Simulation summary

r2SCAN+rVV10 run on K2BiBr6 (P21/c) finished: cell volume per atom = 33.4 Å^3/atom
HSE06 run on B-Ta2O5 finished: theoretical smallest valence-to-conduction band separation at the same k-point = 4.93 eV, volumetric mass density = 8.73 g/cc, signed distance to the hull of all other phases (positive above) = 9 meV/atom; vs measured: Ta2O5 (Amm2): band gap = 4.0 eV (powder, diffuse reflectance); Ta2O5 (orthorhombic): density = 8 g/cm³
rev-vdW-DF2 run on K2MgZnSb2 (P-4m2) finished: volumetric mass density = 3.81 g/cc, signed distance to the hull of all other phases (positive above) = 19 meV/atom
r2SCAN+D4 run on P4S16 (P-1) finished: lattice energy = 163.6 kJ/mol